First-principles data

* Cs3CuS (P6_3/mmc, No. 194): DFT-PBEsol ΔE_f -0.27 eV atom⁻¹
* ScGeBi3Te7 (P3m1, No. 156), neutral Bi vacancy (V_Bi) (site 2 of 3), supercell of 36 atoms: r²SCAN+rVV10 (remark: doubtful: the moment doesn't fit the electron count, so bands are partly filled on this k-mesh) total magnetization of the cell 0.778 Bohr magnetons, largest single-site spin moment (m_max) 0.107 Bohr magnetons
* In3Al2P5 (I-4m2, No. 119): DFT-PBEsol direction-averaged hole mass m_h (harmonic mean) 0.232 m₀, G_H 36.67 GPa, VRH-averaged elastic modulus E 94.61 GPa, stiffness matrix element C11 132.5 GPa, stiffness matrix element C12 35.06 GPa
* HfMn3Fe3SiGe5 (P2): DFT-PBEsol volume per atom 13.1 Å^3/atom
* WMoGeSi3 (Amm2, No. 38), neutral W vacancy (V_W), 36-atom host supercell, chemical potentials taken from the elemental phases: DFT (LDA) (remark: doubtful: it includes the strain energy of another functional's geometry) formation energy E_f 3.17 eV
* SiGeN2O (P2_1, No. 4), (100) facet, film 9.5 angstroms in thickness: DFT (LDA) average nearest-neighbour interatomic distance 1.669 Å, film thickness (nucleus to nucleus) 7.982 Å, closest atom–atom distance 1.593 Å
* beta-TaNO: DFT-r2SCAN (remark: doubtful: it includes the strain energy of another functional's geometry) ΔE_f -2.20 eV atom⁻¹
* hcp cobalt (P6_3/mmc, No. 194), (0001) facet, film 4.0 angstroms in thickness: DFT-PBEsol magnetic moment 1.68 μB per atom
* Sb2SSeI2 (Pmn21), neutral Sb-on-S antisite, 24-atom cell, from the pure elements: PBE+D3(BJ) formation energy E_f 1.71 eV
* In6P5As (C222, No. 21), neutral H interstitial defect (H_i), 24-atom host supercell, chemical potentials taken from the elemental phases: DFT-r2SCAN formation energy E_f 1.84 eV
* SrAl2Si2 (P-3m1, No. 164): DFT-r2SCAN lattice parameter a 4.188 Å, cell length c 7.443 Å; vs experiment: a = 4.19, c = 7.429 Å (trigonal CaAl2Si2-type, powder XRD)
* Ag3As (P63/mmc): RPBE N(E) within ~0.2 eV of E_F 0.325 states/eV per atom
* Ca2Be4As3P (P1, No. 1), Te-for-As substitution (Te_As) (site 2 of 3), 1 in every 15 substituted: DFT-r2SCAN calculated largest spacing between adjacent energy levels near the Fermi level 0.945 eV, calculated energy separation between the highest filled and lowest empty states 0.000 eV
* Al2PAs (R3m): SevenNet-0 (machine-learned potential) compression modulus 83 GPa
* ZrTiC2 (R-3m), Na substituting for Zr, 1 in 7: PET-MAD-S 1.6 (machine-learned potential) substitutional energy 6.59 eV
* MnP-type nickel monosilicide, (100) facet, film 7.7 angstroms in thickness: RPBE E_vac − E_F 4.59 eV; vs experiment: NiSi (Pnma): work function = 4.82 eV
* Pb4Hf2ZrSnO12 (Amm2, No. 38): DFT-PBEsol volume per atom 14.1 Å^3/atom
* Ga3AlN2P2 (P3m1, No. 156), S-for-N substitution (S_N) (next to 3 Al and 1 Ga), 1 in every 8 substituted: DFT-PBEsol substitutional energy -0.07 eV
* InScCdO4 (R3m, No. 160), F-for-O substitution (F_O) (next to 3 Sc), 1 in every 16 substituted: DFT-PBEsol lattice parameter a 3.469 Å, cell length c 27.78 Å, average distance from the dopant site to its 3 nearest neighbors 2.069 Å, change in average atomic volume 1.239 %
* BAlNP (R3m), (11-20) surface, 6.3 Å film: HSE06@PBE calculated minimum direct band gap 2.577 eV
* Heusler LiPd2Ga, (110) facet, film 6.3 angstroms in thickness: PET-MAD-S 1.6 (machine-learned potential) surface energy per unit area 1.15 J/m²
* Ga4AlAs5 (R3m, No. 160): DFT-PBEsol lattice parameter a 4.023 Å, cell length c 49.26 Å
* MgZnO2 (I4_1/amd, No. 141): DFT (LDA) calculated minimum direct band gap 2.724 eV; vs experiment: MgZnO2 (alloy, P63mc): band gap = 4.5 eV (film)
* Be2SiGeAs4 (I-4, No. 82): DFT-PBEsol ΔE_mix vs. I-42d BeGeAs2 and I-42d BeSiAs2 0.425 meV atom⁻¹
* SnSiGe2 (P-4m2, No. 115), neutral Sn self-interstitial (Sn_i), supercell of 32 atoms: DFT (LDA) max. displacement of host atoms 1.692 Å
* HfZrO4 (Pmmn), (010) surface, 3.6 Å film: DFT-PBE electron affinity χ 2.59 eV
* LaCrGe3 (P6_3/mmc, No. 194): DFT-PBEsol N(E) within ~0.4 eV of E_F 0.398 states/eV per atom, spin polarisation near the Fermi level -15.12 %, largest single-site spin moment (m_max) 1.396 Bohr magnetons; vs experiment: ordered moment = 1.22 μB (hexagonal BaNiO3-type, for Cr, neutron diffraction)
* Ti4C3 (R-3m, No. 166): DFT-PBEsol N(E) within ~0.4 eV of E_F 0.616 states/eV per atom
* LaYNb2O8 (C2, No. 5), Ti-for-Nb substitution (Ti_Nb) (site 2 of 2), 1 in every 4 substituted: r²SCAN+D3(BJ) (remark: doubtful) total magnetization of the cell 1 Bohr magnetons, largest single-site spin moment (m_max) 0.176 Bohr magnetons
* Ga3Al3PSb5 (P3m1, No. 156), neutral Ga vacancy (V_Ga) (site 2 of 3), 36-atom host supercell, chemical potentials taken from the elemental phases: DFT-PBEsol (remark: doubtful: it includes the strain energy of another functional's geometry) formation energy E_f 1.72 eV
* CdZn3Te4 (P3m1, No. 156): HSE06@PBE calculated largest spacing between adjacent energy levels near the Fermi level 1.784 eV, calculated energy separation between the highest filled and lowest empty states 1.784 eV
* KYOS (Pmm2, No. 25), neutral Y-on-K antisite defect (Y_K), supercell of 32 atoms: vdW-DF-cx calculated largest spacing between adjacent energy levels near the Fermi level 1.165 eV, calculated energy separation between the highest filled and lowest empty states 0.268 eV